Simulation summary

| crystal | symmetry | system | measured | method | remark | result |
|---|---|---|---|---|---|---|
| ScZrTe₂ | P6̄m2, No. 187 | - | - | DFT (PBEsol) | the magnetic order is undecided | net spin moment 0.11 μB/atom |
| BaSr2Ge2N2 | P21/m | - | - | r2SCAN+rVV10 | - | theoretical density 4.96 g/cm3; energy relative to competing phases -8 meV/atom; E_coh 4.25 eV per atom; density of states at the Fermi energy 0.17 per eV per atom |
| Be2VN3 | Cmc21 | - | - | r2SCAN meta-GGA | - | theoretical density 3.55 g/cm3; energy relative to competing phases 44 meV/atom; E_coh 5.53 eV per atom |
| RbWPN₄ | P6₃, No. 173 | - | - | r2SCAN meta-GGA | - | net spin moment 0.00 μB/atom |
| ScPO₄ | Cmcm, No. 63 | - | - | HSE06 hybrid DFT | - | calculated minimum direct band gap 5.62 eV |
| CsLiPb2Te3 | R3m | - | - | r2SCAN+rVV10 | - | cell volume per atom 35.5 Å^3/atom |
| Au₂SnBr₆ | Fddd, No. 70 | - | - | r2SCAN+rVV10 | without LO-TO splitting | highest phonon wavenumber at q = 0 (without LO–TO splitting) 267 cm-1 |
| Tl₂O | R3̄m, No. 166 | - | - | r2SCAN meta-GGA | - | electron DOS mass 0.66 m₀; minimum directional electron effective mass 0.17 m₀; maximum directional electron effective mass 0.37 m₀; CB to CB+1 separation ΔE at the CBM k-point 0.52 eV; m*_DOS,h 2.69 m₀; lowest hole effective mass in any crystal direction 0.32 m₀ |
| BaCaOsH₆ | F4̄3m, No. 216 | - | - | HSE06 hybrid DFT | - | calculated band gap 3.53 eV |
| KAsF₆ | R3̄, No. 148 | - | highest zone-centre phonon 703 cm⁻¹ (powder, infrared absorption) | r2SCAN+rVV10 | without LO-TO splitting | highest phonon wavenumber at q = 0 (without LO–TO splitting) 691 cm-1 |
| SrCa₂PN | Cc, No. 9 | - | - | r2SCAN with spin-orbit coupling | - | spin splitting at the top of the valence band with the r2SCAN meta-GGA 4 meV; Rashba parameter at the VBM (r2SCAN) 0.08 eV Å; fraction of the valence-band-edge spin texture along a single axis (r2SCAN) 94 %; overall single-axis fraction of the VBM spin texture (r2SCAN) 93 %; spin splitting at the bottom of the conduction band with the r2SCAN meta-GGA 0.000 meV |
| ScGa | Cmcm, No. 63 | - | - | r2SCAN meta-GGA | the magnetic order is undecided | largest atomic magnetic moment 0.09 μ_B; Js 0.05 T; magnitude of the spin polarization at the Fermi level 23 %; energy by which FM order is favored over the best competing order 1 meV per magnetic atom |
| RbGeBr3 | R3m | - | - | r2SCAN+rVV10 | - | net spin moment 0.00 μB/atom |
| Na₂Ni₃S₄ | Fmmm, No. 69 | - | - | r2SCAN meta-GGA | - | energy relative to competing phases 9 meV/atom |
| β-GaS | P6₃/mmc, No. 194 | - | - | full matrix elements in PBEsol, on HSE06's bands | - | mobility of electrons from a full-matrix-element calculation 96 cm²/Vs |
| Sr₂CdZn₃ | P6̄m2, No. 187 | - | - | DFT (PBEsol) | - | E_f -0.21 eV per atom |
| NdTiO₂N | P2₁2₁2₁, No. 19 | - | - | r2SCAN meta-GGA | - | cell volume per atom 12.1 Å^3/atom |
| KGaSnO₄ | C2/m, No. 12 | temperature: 300 | - | Boltzmann equation in PET-MAD, on a structure that the potential relaxed and DFT didn't | - | directionally averaged lattice contribution to the thermal conductivity at 300 K (MLFF + BTE) 4.95 W/(m·K); largest principal value of the lattice thermal conductivity tensor at 300 K (machine learning interatomic potential, phonon BTE) 6.45 W/(m·K); lattice contribution to the thermal conductivity at 300 K, minimized over direction (Boltzmann equation, ML interatomic potential) 2.11 W/(m·K); ratio of κL along the most conductive direction to that along the least conductive at 300 K (Boltzmann transport, ML interatomic potential) 3.05; average isotopically pure lattice thermal conductivity at 300 K (BTE, machine-learning potential) 4.99 W/(m·K); average fractional linewidth Γ/ω at T = 300 K from the phonon BTE with an ML potential 2.6 % |
| CaPb₂Br₆ | Immm, No. 71 | - | - | r2SCAN meta-GGA | - | net spin moment 0.00 μB/atom |
| WO2 | P63/mmc | - | WO2 (P21/c): volume 11.09 Å³/atom (diffraction) | HSE06+D3 | - | cell volume per atom 11.0 Å^3/atom |
| Ca2Zn2Br | R-3m | - | - | r2SCAN+rVV10 | - | cell volume per atom 25.1 Å^3/atom |
| AgPTe₂ | R3̄m, No. 166 | - | - | r2SCAN+rVV10 | - | theoretical density 6.88 g/cm3; energy relative to competing phases 148 meV/atom; E_coh 2.81 eV per atom; density of states at the Fermi energy 0.31 per eV per atom |
| AgC5N6H3 | P21/c | - | - | HSE06 hybrid DFT | - | calculated minimum direct band gap 3.07 eV |
| BaS2 | C2/c | - | - | an independent-particle absorption spectrum (r2SCAN+rVV10, shifted to HSE06's gap) | - | birefringence value (Δn) at λ = 589 nm 0.418; index of refraction at 589 nm 2.28; calculated absorption onset relative to the band gap 0.22 eV |